First-principles data

When a copper atom occupying a cobalt lattice site (site 1 of 2) in Ga<sub>2</sub>NiCo<sub>2</sub>IrMn<sub>2</sub> (P-4m2, tetragonal) (sublattice concentration 1/8) is calculated with r2SCAN, the cell parameter a is 4.138 Å, the lattice parameter c is 5.828 Å, the average distance from the dopant site to its 8 nearest neighbors is 2.531 Å and the relative variation of the volume per atom is 0.959 %.
We ran r2SCAN+D3(BJ) on a lead atom occupying a gallium lattice site (site 2 of 2) in ordered In<sub>0.5</sub>Ga<sub>0.5</sub>Se (Pmm2, orthorhombic) (sublattice concentration 1/8) and found that its cell parameter a is 3.937 Å, its b lattice parameter is 16.59 Å, its lattice parameter c is 6.780 Å, its average distance from the dopant site to its 4 nearest neighbors is 2.800 Å and its relative variation of the volume per atom is 1.721 %.
When Sc3MnRu2 (P4/mmm) is calculated with PBEsol, the cell parameter a is 3.207 Å, the lattice parameter c is 9.525 Å, the ρ is 6.645 g/cc, the nearest-neighbor distance averaged over all atoms is 2.730 Å and the average distance from Sc to its 14 nearest neighbors is 2.952 Å.
When ordered Mg<sub>0.25</sub>Cd<sub>0.5</sub>Hg<sub>0.25</sub>S (P3m1, trigonal) is calculated with r2SCAN, the cell parameter a is 4.139 Å and the lattice parameter c is 13.44 Å.
When a silicon atom occupying an antimony lattice site (site 7 of 8) in ordered In<sub>0.75</sub>Al<sub>0.25</sub>Sb (Cm, monoclinic) (sublattice concentration 1/16) is calculated with r2SCAN, the cell parameter a is 29.87 Å, the b lattice parameter is 4.520 Å, the lattice parameter c is 7.883 Å, the average distance from the dopant site to its 4 nearest neighbors is 2.591 Å and the relative variation of the volume per atom is -1.548 %.
We ran r2SCAN on a tantalum atom occupying a niobium lattice site in NbB<sub>3</sub> (C2/c, monoclinic) (doped with 8.33% tantalum) and found that its cell parameter a is 5.346 Å, its b lattice parameter is 3.078 Å, its lattice parameter c is 16.83 Å, its average distance from the dopant site to its 12 nearest neighbors is 2.443 Å and its relative variation of the volume per atom is -0.092 %.
When Al<sub>6</sub>PAs<sub>5</sub> (C2, monoclinic) is calculated with HSE06, the cell parameter a is 12.63 Å, the b lattice parameter is 5.646 Å and the lattice parameter c is 7.987 Å.
When an iron atom occupying a vanadium lattice site (6-fold site) in Ni<sub>6</sub>V<sub>7</sub> (R-3m, rhombohedral) (sublattice concentration 1/28) is calculated with r2SCAN, the cell parameter a is 4.634 Å, the lattice parameter c is 24.83 Å, the average distance from the dopant site to its 6 nearest neighbors is 2.366 Å and the relative variation of the volume per atom is -0.544 %.
We ran r2SCAN on an indium atom occupying a cadmium lattice site in Cd<sub>2</sub>GeAs<sub>4</sub> (Pnma, orthorhombic) (sublattice concentration 1/8) and found that its cell parameter a is 7.330 Å, its b lattice parameter is 7.506 Å, its lattice parameter c is 12.72 Å, its average distance from the dopant site to its 4 nearest neighbors is 2.719 Å and its relative variation of the volume per atom is 0.784 %.
When a bismuth atom occupying an antimony lattice site in BaSbAs<sub>2</sub> (C2/m, monoclinic) (sublattice concentration 1/8) is calculated with r2SCAN, the cell parameter a is 10.39 Å, the b lattice parameter is 8.064 Å, the lattice parameter c is 6.302 Å, the average distance from the dopant site to its 3 nearest neighbors is 2.799 Å and the relative variation of the volume per atom is 0.415 %.
We ran HSE06 on Ca3Bi3As2PS3 (Cm) and found that its cell parameter a is 7.138 Å, its b lattice parameter is 12.36 Å, its lattice parameter c is 7.315 Å, its ρ is 5.571 g/cc, its nearest-neighbor distance averaged over all atoms is 2.784 Å and its conventional unit-cell parameter β is 109.0 deg.
We ran HSE06 on wolframite WNiO<sub>4</sub> (remark: not the ground state) and found that its cell parameter a is 4.614 Å, its b lattice parameter is 5.675 Å and its lattice parameter c is 4.902 Å. Experimentally, it has a = 4.599, c = 4.907 Å (monoclinic wolframite, diffraction, on the paper's own axes).